Sc3FeC4 (Immm): calculated and measured properties

### Band gap
| source | value | notes |
|---|---|---|
| r²SCAN | 0.00 eV | calculated |
| HSE06 | 0.00 eV | calculated |
| PBEsol | 0.00 eV | calculated |
| HISS | 0.00 eV | calculated |
| r2SCAN+rVV10 | 0.00 eV | calculated |
| PBEsol+DMFT | 0.00 eV | calculated |
| PBE | 0.00 eV | calculated |
| WC | 0.00 eV | calculated |
| optB86b-vdW | 0.00 eV | calculated |
| LDA | 0.00 eV | calculated |
| experiment | 0 eV | a metal, no gap |

### Volume
| source | value | notes |
|---|---|---|
| MACE-MPA-0 (machine-learned potential) | 11.1 Å³/atom | calculated |
| r²SCAN | 11.21 Å³/atom | calculated |
| PET-OMat-S (machine-learned potential) | 11.2 Å³/atom | calculated |
| SevenNet-0 (machine-learned potential) | 11.22 Å³/atom | calculated |
| PBEsol | 10.8 Å³/atom | calculated |
| r2SCAN+rVV10 | 11.11 Å³/atom | calculated |
| LDA | 10.55 Å³/atom | calculated |
| PBE | 11.13 Å³/atom | calculated |
| experiment | 11.16 Å³/atom | 293 K, diffraction |